Computed values

At the PET-OMat-S (machine-learned potential) level, an ultrathin sheet of PtSSe (+1% biaxial strain in its plane) shows an energy relative to the unstrained cell of 2.164 meV/atom and a mean in-plane stress, positive in tension of 0.869 N/m.

According to GGA-PBEsol, NbTaC2 (P4/mmm, no. 123) (+1% biaxial strain in the (110) plane) has a density of states within about 0.2 eV of the Fermi level of 0.340 states/eV per atom, a mean Fermi velocity of 8.552 10⁵ m/s, an energy relative to the unstrained cell of 5.364 meV/atom and a mean in-plane stress, positive in tension of 7.656 GPa.

At the PET-OMAD-S (machine-learned potential) level, ZnMgO2 (P3m1, no. 156) (at 10 GPa) shows a volume of 11 Å³/atom.

According to DFT-LDA, Ni11Ge2Se4 (P4mm) has a density of states within about 0.4 eV of the Fermi level of 0.705 states/eV per atom.

At the PBE0 level, 2H-WSe2 (+1% uniaxial strain along [11-20]) shows a theoretical band gap of 2.0 eV. Experimentally, unstrained WSe2 (layer-type, P63/mmc) has a band gap of 1.2 eV.

According to PET-OMat-S (machine-learned potential), V3Mn3Sn2 (P-6m2) (+0.8% biaxial strain in the (0001) plane) has an energy relative to the unstrained cell of 1.093 meV/atom and a mean in-plane stress, positive in tension of 1.508 GPa.

At the GGA-PBEsol level, an ultrathin sheet of Ti3ZrTe4P2 shows a work function of 5.0 eV.

According to GGA-PBEsol, Fe4Co (Fmmm) (+3% uniaxial strain along [100]) has a longest distance from Co to its first shell of neighbours of 2.428 Å and a mean transverse strain of -1.040 %.

At the GGA-PBE level, ZnSiN2 (R3m, no. 160) (-2.4% biaxial strain in the (0001) plane) shows a theoretical smallest direct gap of 0.747 eV.

According to GGA-PBE, rock-salt AgCl (+0.8% biaxial strain in the (111) plane) (remark: without LO-TO splitting) has a highest zone-center phonon of 93 cm-1. As measured, unstrained AgCl (Fm-3m) has a highest zone-centre phonon of 119 cm⁻¹ (25 K, far-infrared reflection).

According to PW91, Sr2InVO6 (Fm-3m) (+2.25% shear strain between [110] and [001]) has a hole mass (harmonic mean over directions) of 1.271 m_e.

At the GGA-PBE level, Ni4AgCuSn2 (P4/mmm) shows a density of 9.434 g/cm³, a mean distance to the nearest neighbour of 2.616 Å and a shortest distance from Ni to its first shell of neighbours of 2.589 Å.

At the GGA-PBEsol level, GeSb2Te4 (R-3m, no. 166) (-0.5% biaxial strain in the (0001) plane) (remark: doubtful) shows a density of states within about 0.2 eV of the Fermi level of 0.325 states/eV per atom.

At the CHGNet 0.3.0 (machine-learned potential) level, MnRuY2O6 (Fm-3m, no. 225) (remark: without LO-TO splitting) shows a highest zone-center phonon of 769 cm-1.

According to B3LYP, SnHfO4 (P-4m2, no. 115) has a theoretical smallest direct gap of 3.717 eV.

According to GGA-PBE, Al5N2P2As (Cm) has a volume of 16 Å³/atom.